crystal & symmetry & case & measured & theory & remark & result \\
\hline
hexagonal HfTaN$_{2}$ & #194 & - & - & DFT-r2SCAN & - & bulk modulus K 316 GPa \\
cubic Na$_{2}$Sn$_{2}$O$_{3}$ & #199 & - & - & r2SCAN+rVV10 & - & cell volume per atom 16.1 Å^3/atom \\
IrZn2In & Cmcm & - & - & DFT-r2SCAN & - & magnetic moment 0.00 μB per atom \\
tetragonal Co$_{3}$Pt$_{4}$Cu & #139 & - & - & DFT-r2SCAN & - & crystal density 15.61 g/cm3; ΔE vs. competing phases 24 meV atom⁻¹; cohesive energy (E$_{coh}$) 5.23 eV per atom; density of states at the Fermi level 0.54 per eV per atom \\
orthorhombic Al$_{2}$VO$_{4}$(PO$_{4}$) & #38 & - & - & r2SCAN+U & - & E$_{form}$ -2.81 eV per atom \\
cubic Rb$_{2}$CrF$_{6}$ & #225 & - & volume 17.20 Å³/atom (diffraction) & r2SCAN+U & - & cell volume per atom 17.0 Å^3/atom \\
hexagonal CoNb$_{3}$S$_{6}$ & #182 & - & ordered moment 1.64 μB (for Co, 10 K, powder neutron diffraction) & DFT-r2SCAN & - & maximum local magnetic moment 2.12 Bohr magnetons; saturation magnetization 0.16 T; absolute DOS spin polarization at E$_{F}$ 42 % \\
tetragonal Na$_{2}$ZnSiTe$_{4}$ & #82 & - & - & HSEsol & - & E$_{form}$ -0.59 eV per atom \\
monoclinic Cs$_{2}$P$_{4}$O$_{11}$ & #5 & - & - & DD-r2SCANH with spin-orbit coupling & - & calculated band gap E$_{g}$ 9.86 eV \\
rhombohedral CuFe(BO$_{3}$)$_{2}$ & #148 & - & - & r2SCAN+U & - & E$_{form}$ -1.91 eV per atom \\
monoclinic barium monoferrite (BaFe$_{2}$O$_{4}$) & #7 & - & BaFe2O4 (hexagonal, P63/mmc): density 4.78 g/cm³ (298 K, X-ray) & r2SCAN+U & - & crystal density 4.22 g/cm3; ΔE vs. competing phases 78 meV atom⁻¹ \\
Li2MnCrO4 & C2/c & - & - & DFT-HSE06 & - & E$_{form}$ -2.18 eV per atom \\
monoclinic Cs$_{3}$Rb$_{3}$Au$_{2}$(N$_{3}$)$_{4}$ & #12 & - & - & r2SCAN+rVV10 & - & cell volume per atom 22.0 Å^3/atom \\
K2Mn5S6 & F222 & - & - & DFT-r2SCAN & - & cell volume per atom 24.7 Å^3/atom \\
tetragonal Ba$_{3}$Au$_{2}$H$_{8}$ & #139 & element: H & - & DFT-r2SCAN & - & calculated E$_{g}$ of the H-free host 0.00 eV \\
CdGaSiN3 & Cc & - & - & HSEsol & - & calculated band gap E$_{g}$ 3.06 eV \\
ZrNCl & P4/nmm & - & - & r2SCAN+rVV10 & - & magnetic moment 0.00 μB per atom \\
orthorhombic K$_{2}$LiGaAs$_{2}$ & #72 & - & K2LiGaAs2 (Cmce): volume 24.63 Å³/atom (diffraction) & DFT-PBE & - & cell volume per atom 25.8 Å^3/atom \\
K2NbP2 & Ibam & - & - & DFT-PBEsol & the magnetic order is undecided & magnetic moment 0.00 μB per atom \\
rhombohedral RbRuO$_{3}$ & #148 & - & - & DFT-r2SCAN & - & crystal density 4.96 g/cm3; ΔE vs. competing phases 32 meV atom⁻¹; cohesive energy (E$_{coh}$) 4.47 eV per atom \\
rhombohedral CsLaSe$_{2}$ & #166 & - & - & DFT-HSE06 & - & calculated minimum direct band gap 3.28 eV; crystal density 4.90 g/cm3 \\
monoclinic MnGeO$_{4}$ & #14 & - & - & r2SCAN+U & - & calculated band gap E$_{g}$ 1.47 eV \\
Hf4Re3Co & Im-3m & - & - & DFT-r2SCAN & - & crystal density 16.22 g/cm3; ΔE vs. competing phases 46 meV atom⁻¹; cohesive energy (E$_{coh}$) 6.95 eV per atom; density of states at the Fermi level 0.68 per eV per atom \\
Co3H3Te2O12 & P1 & - & - & r2SCAN+rVV10 & - & cell volume per atom 9.4 Å^3/atom \\
KNiPO4·3H2O & P3 & - & - & r2SCAN+U+rVV10 & - & cell volume per atom 8.6 Å^3/atom \\
berdesinskiite (TiV$_{2}$O$_{5}$) & - & - & - & DFT-PBE & - & E$_{form}$ -2.53 eV per atom \\
orthorhombic potassium hexafluorotantalate (KTaF$_{6}$) & #67 & - & - & DD-r2SCANH with spin-orbit coupling & - & E$_{g}$^dir − E$_{g}$ (DD-r2SCANH) 0.00 eV \\
monoclinic silver perrhenate (AgReO$_{4}$) & #12 & - & - & DFT-HSE06 & - & calculated band gap E$_{g}$ 4.21 eV \\
hexagonal Mg$_{2}$Cu$_{4}$ZnPb & #194 & - & - & DFT-r2SCAN & - & magnetic moment 0.00 μB per atom \\
monoclinic Ba$_{3}$CuCoVO$_{8}$ & #8 & - & - & r2SCAN+U & - & maximum local magnetic moment 2.62 Bohr magnetons; saturation magnetization 0.16 T; energy of the lowest non-ferromagnetic order relative to the ferromagnetic state 69 meV per magnetic atom \\
B2 PdAl & Pm-3m & - & PdAl (phase not stated): formation enthalpy -180 kJ/mol & DFT-r2SCAN & - & E$_{form}$ -0.89 eV per atom \\
tetragonal RuOF$_{3}$ & #136 & - & - & r2SCAN+rVV10 & - & maximum local magnetic moment 1.19 Bohr magnetons; saturation magnetization 0.00 T; energy of the lowest non-ferromagnetic order relative to the ferromagnetic state -243 meV per magnetic atom \\